Simulation summary

| Crystal | Case | Method | V/N [Å³/atom] | measured |
|---|---|---|---|---|
| 10H-ZnS | +1.5% uniaxial strain along [0001] | DFT (LDA) | 19.2 | unstrained ZnS (10-layer polytype, P63mc): volume = 19.76 Å³/atom (diffraction) |